Computed values

orthorhombic BiSb3SeTe5 (No. 44), -0.75% biaxial strain in the (001) plane
functional: DFT-PBEsol
V/N: 30.0 Å³/atom

monoclinic PdSb2 (No. 15)
functional: DFT-r2SCAN
remark: doubtful: it includes the strain energy of another functional's geometry
formation energy per atom: -0.26 eV atom⁻¹

tetragonal Cu2ZnSnSe4 (No. 121), +1.2% biaxial strain in the (001) plane
functional: DFT-PBE
V/N: 24.2 Å³/atom
observed: unstrained Cu2ZnSnSe4 (I-42m): volume 22.93 Å³/atom (diffraction)

tetragonal AgGaZr2O6 (No. 123)
functional: MACE-MPA-0 (machine-learned potential)
remark: without LO-TO splitting
highest-frequency Γ mode without LO–TO splitting: 718 1/cm

SnSiO4 (P21)
functional: MACE-MPA-0 (machine-learned potential)
V/N: 18.8 Å³/atom

Al2NP (P3m1), -2.25% biaxial strain in the (10-10) plane
functional: DFT (LDA)
V/N: 14.2 Å³/atom

cubic Cd3GaN (No. 221)
functional: DFT-PBEsol
mass density: 7.369 g/cm^3
average nearest-neighbor distance ⟨dNN⟩: 2.469 Å
cell parameter a: 4.561 Å
Cd-site bond length averaged over the 2 nearest neighbours: 2.280 Å

Al2SeS, sheet
functional: DFT-PBE
remark: without LO-TO splitting
highest-frequency Γ mode without LO–TO splitting: 466 1/cm

hexagonal ZrTiN2 (No. 187)
functional: DFT (LDA)
remark: doubtful
mean Fermi speed: 4.400 10⁵ m/s

Sn2OF2 (C2/m)
functional: GW (G0W0 from PBE)
calculated minimum direct energy gap: 3.741 eV

monoclinic Mg2SnSiN4 (No. 5), at 4 GPa
functional: DFT-PBE
CBM effective mass: 0.26 m_0

NiCl2, sheet, -1.2% biaxial strain in its plane
functional: PBE+U
electron affinity (EA): 4.52 eV